Calculated properties

chalcopyrite CuAlTe2; HSE06+D3; lattice constant a: 5.973 Å; lattice constant c: 11.790 Å; vs experimental value: a = 5.96, c = 11.78 Å (experimental value quoted from Hahn et al.)
Cu3Au-type PdAu3; r2SCAN0; volume: 17 Å³ per atom
L12 FeNi3 (Pm-3m, #221); r2SCAN+D4; volume: 11 Å³ per atom; vs experimental value: volume 11.14 Å³/atom (diffraction)
Cs2In2(Te4O10)(TeO3)2 (P-1, #2); revPBE+D3; volume: 18 Å³ per atom; vs experimental value: volume 17.95 Å³/atom (298 K, diffraction)
CdMoTeO6 (P-421m); PBE+D3 (remark: D3 may have made this false); formation energy: -1.5 eV per atom
rutile-type RuO2; DFT-PBE (remark: the same as without the splitting, since it is a metal in PBE); highest phonon at Γ with LO-TO splitting: 678 cm⁻¹
NaBH4 (P42/nmc), on the r2SCAN structure; AFQMC (remark: in a supercell of 24 atoms, carried to the infinite crystal by the RPA); volume: 9 Å³ per atom
hcp Zn (P63/mmc); DFT-HSE06 (remark: the same as without the splitting, since it has no polar mode); highest phonon at Γ with LO-TO splitting: 129 cm⁻¹
CaFe2O4-type SrIn2O4; optB86b-vdW; volume: 13 Å³ per atom; vs experimental value: volume 13.10 Å³/atom (diffraction)
NaCl-type YS; HSEsol; elastic constant C33: 265 GPa; elastic constant C44: 26.1 GPa; elastic constant C66: 26.1 GPa; vs experimental value: C44 30 GPa
NaBa4Sb3O12 (Im-3m, #229), structure relaxed with r2SCAN+rVV10; DFT-r2SCAN (remark: of the electrons alone, at long wavelengths); refractive index: 2.00; birefringence: 0.000
ZnSe; HSE06+D3; lattice constant a: 5.622 Å; vs experimental value: a = 5.669 Å (300 K)